crystal	space group	system	theory	remark	result	experiment
In3AlN4	P3m1	neutral nitrogen monovacancy (site 4 of 4), 32-atom host supercell, chemical potentials taken from the elemental phases	PET-OMat-S (machine-learned potential)	-	energy of formation 0.95 eV	-
Mo4S3Se5	P3m1	-	rev-vdW-DF2	-	computed maximum bandgap in the neighbourhood of the Fermi energy 0.373 eV; computed electronic gap between occupied and empty levels 0.373 eV	-
BaZrS3	P3m1	(11-20) surface, 4.5 Å film	HSE06@PBE	-	computed lowest direct bandgap 3.858 eV	bulk BaZrS3 (Pnma): band gap 1.92 eV (single crystal, 295 K, band-to-band photoluminescence)
PbCdSSe	P3m1	(11-20) slab, 6.1 Å thick film	HSE06@PBE	-	ionization potential 5.29 eV	-
ZnSiCS	R3m	-	PBEsol+D3(BJ)	-	electron band mass 0.31 mₑ	-
CsKSe	F-43m	-	DFT (PBEsol)	-	shear modulus (VRH average) 5.18 GPa; Young's modulus E in the Hill approximation 13.98 GPa; C11 25.99 GPa; C12 10.08 GPa; C44 3.86 GPa	-
TaNb2V3N6	Amm2	-	DFT (PBE)	doubtful: it includes the strain energy of another functional's geometry	E_form -1.05 eV/atom	-
Ag2CuAl	Cm	(010) surface, 5.9 Å film	DFT (PBEsol)	-	E_vac − E_F 4.36 eV	-
Al5InN6	C2/m	(010) slab, 8.9 Å thick film	DFT (PBEsol)	-	ionization potential 4.50 eV	-
HfZrTi2O8	Pm	-	MACE-MPA-0+D3(BJ) (machine-learned potential)	-	shear modulus (VRH average) 23.78 GPa; Young's modulus E in the Hill approximation 60.80 GPa; energy of mixing ΔE_mix (reference states: ZrTiO4 and HfTiO4, both in space group Pmc21) -0.772 meV atom⁻¹	-
Ti2GeSi3	C2	-	MACE-MPA-0 (machine-learned potential)	-	cell volume per atom 14.5 A^3/atom	-
SnGeS2	Cm	(010) surface, 5.8 Å film	PET-OMat-S (machine-learned potential)	-	surface energy per unit area 0.31 J m-2	-